Bi4Te3SSe2 (Pm) | MACE-MPA-0+D3(BJ) (machine-learned potential) | volume per atom: 31 Å³/atom
magnesium silicon nitride (No. 156), (112̄0)-oriented surface, 7.8 Å thick | HSE06@PBE | electron affinity χ: 2.8 eV
cadmium hafnium tin oxide (Cd₂HfSnO₆) (No. 146) | MACE-MPA-0 (machine-learned potential) | volume per atom: 13 Å³/atom
C (R-3m), neutral C interstitial, 36-atom cell | SCC-DFTB+LJ (tight binding) (remark: doubtful: the moment doesn't fit the electron count, so bands are partly filled on this k-mesh) | total spin moment ms of the cell: 1.308 μ_B | maximum atom-resolved spin moment: 1.149 μ_B
ordered W₀.₅Mo₀.₅Si₂ (No. 12) | DFT (PBEsol) | lattice constant a: 8.444 Å | b lattice parameter: 3.195 Å | length of lattice vector c: 6.390 Å | volumetric mass density: 8.160 g/cm³ | ⟨dNN⟩: 2.590 Å | lattice parameter β (conventional cell): 112.2 deg
ordered Hf₀.₇₅Zr₀.₂₅O₂ (No. 38), neutral O vacancy (VO) (site 3 of 6), 24-site supercell, all Δμ = 0 relative to the elemental phases | DFT (PBE) | E_f: 6.0 eV
boron nitride (No. 42), two-dimensional (2D) nanosheet, 2L | HSE06@PBE | ionisation energy: 6.6 eV
manganese ditelluride (No. 227), (001)-oriented surface, 8.2 Å thick | DFT (PBE) | density of states N(E) averaged over approximately EF ± 0.2 eV: 0.420 states/eV per atom | spin polarization near the Fermi level: 60.58 % | maximum atom-resolved spin moment: 3.297 μ_B
ordered PdGe₀.₅Si₀.₅ (No. 26), (010)-oriented surface, 18.8 Å thick | optB86b-vdW (remark: doubtful: it includes the strain energy of another functional's geometry) | γ_surf: 1.8 J/m^2
Janus SnSSe, two-dimensional (2D) nanosheet, 2L | PBE+D3(BJ) (remark: doubtful) | ionisation energy: 5.9 eV
rock-salt InN (Fm-3m), (001) surface, 4.7 Å film | r2SCAN+D4 | density of states N(E) averaged over approximately EF ± 0.2 eV: 0.118 states/eV per atom
K3NaAg8S6 (Cm) | rSCAN (remark: doubtful: it includes the strain energy of another functional's geometry) | formation energy referenced to the C2/m phases of K₂Ag₄S₃ and Na₂Ag₄S₃: 7.362 meV per atom
La₄MgOS₆ (No. 186), neutral Mg antisite on the La site (MgLa) (10-fold site), 24-site supercell, all Δμ = 0 relative to the elemental phases | rev-vdW-DF2 (remark: doubtful: it includes the strain energy of another functional's geometry) | E_f: 4.3 eV
TiVGe4 (F222), neutral Ti-on-V antisite, 36-atom cell, from the pure elements | r2SCAN meta-GGA | E_f: -1.0 eV
tetragonal hafnium oxide | DFT (PBE) (remark: doubtful) | ⟨dNN⟩: 2.081 Å | shortest interatomic distance: 2.081 Å
Na2SrGeS4 (I-42m) | PET-OMAD-S (machine-learned potential) | volume per atom: 24 Å³/atom [lab value: Na2SrGeS4 (R3c): volume = 23.15 Å³/atom (296 K, diffraction)]
Pb2SSe (P4/mmm), (110) surface, 12.2 Å film | revPBE | electron affinity χ: 3.1 eV
α-NaFeO2-type potassium bismuth sulfide, (112̄0)-oriented surface, 12.3 Å thick | SevenNet-l3i5+D3(BJ) (machine-learned potential) | γ_surf: 0.5 J/m^2
In₃P₂Sb (No. 119), (100)-oriented surface, 10.8 Å thick | DFT-LDA | ionisation energy: 4.9 eV
scandium indium fluoride (ScInF₆) (No. 148), (101̄0)-oriented surface, 8.1 Å thick | r2SCAN meta-GGA (remark: doubtful: the cells may differ in a second way, such as a distortion that only some of them made, so their differences needn't come from the stated change) | ionisation energy: 9.5 eV
chalcopyrite CuInS2 (I-42d), (110) surface, 5.8 Å film | r2SCAN meta-GGA | γ_surf: 0.5 J/m^2
titanium disulfide (No. 164), two-dimensional (2D) nanosheet, 2L | DFT-LDA | work function Φ: 6.1 eV
KNaH2 (P4/mmm) | DFT-LDA | lattice constant a: 3.634 Å | length of lattice vector c: 5.131 Å | volumetric mass density: 1.571 g/cm³ | ⟨dNN⟩: 2.566 Å | shortest interatomic distance: 2.566 Å
W3Ta3B2P2 (Amm2) | DFT (PBE) | density of states N(E) averaged over approximately EF ± 0.4 eV: 0.509 states/eV per atom